First-principles data

PW91 gives TaWMoAs3 (space group P3m1) (at the lattice parameters of TaWMoP3) a density of states within about 0.2 eV of the Fermi level of 0.453 states/eV per atom.
PBE+D3 gives Ge2SiC (space group P-4m2) (under uniaxial strain of -1% in the [001] direction) a volume of 16.7 Å³ per atom.
PET-OMat-S (machine-learned potential) predicts that fluorite-type PtGa2 (space group Fm-3m) (+1.12% shear, axes [110] and [001]) has a lowest optical phonon at the zone centre (negative if imaginary) of 148.6 cm⁻¹.
PET-MAD-S 1.6 (machine-learned potential) predicts that NbRu2 (space group I4/mmm) has a volume of 15.1 Å³ per atom.
As measured, ScRu (Pm-3m) has a volume of 16.43 Å³/atom (diffraction). AM05 gives B2 ScRu a volume of 15.9 Å³ per atom.
Experiment gives SiC (P63mc) at ambient pressure a volume of 10.34 Å³/atom (diffraction). PET-MAD-S 1.6+D3(BJ) (machine-learned potential) gives 2H-SiC (space group P63mc) (under an applied pressure of 1.5 GPa) a volume of 10.2 Å³ per atom.
Experiment gives unstrained GeO2 (rutile-type, P42/mnm) a highest zone-centre phonon of 873 cm⁻¹ (300 K, micro-Raman spectroscopy). PBEsol gives rutile GeO2 (-2.4% biaxial strain parallel to (001)) (remark: without LO-TO splitting) a highest zone-center phonon of 863 cm⁻¹.
Tersoff (force field) gives GeSi3 (space group P3m1) (-3% biaxial strain in the (0001) plane) an energy relative to the unstrained cell of 25.09 meV/atom and a mean in-plane stress, positive in tension of -6.697 GPa.
r2SCAN gives NiCuAl (space group P3m1) a resistivity times mean free path, ρλ (mean over directions) of 8.736 10⁻¹⁶ Ω m², a resistivity times mean free path, ρλ (in the basal plane) of 9.114 10⁻¹⁶ Ω m², a resistivity times mean free path, ρλ (along c) of 8.066 10⁻¹⁶ Ω m², a Poisson's ratio (Hill average) of 0.327, a longitudinal speed of sound in a polycrystal of 5.829 km/s and a transverse speed of sound in a polycrystal of 2.957 km/s.
PET-OMAD-S (machine-learned potential) predicts that NaLi5Sb2 (space group P3m1) has a shear modulus (Hill average) of 19.59 GPa, a Young's modulus (Hill average) of 46.94 GPa, a highest zone-centre vibration of the computed cell of 377.8 cm⁻¹, an energy of mixing from Na3Sb and Li3Sb in the P63/mmc structure of 15.94 meV/atom, a Poisson's ratio (Hill average) of 0.198 and a longitudinal speed of sound in a polycrystal of 4.164 km/s.
In experiments on SiO2 (P42/mnm), the optical gap is 8.75 eV (single crystal, 290 K, optical absorption threshold). HSE06@PBE predicts that SiO2 (space group I41/amd) has a theoretical smallest direct gap of 9.084 eV.
PBE gives CaWO4 (space group I41/a) a theoretical band gap of 3.95 eV.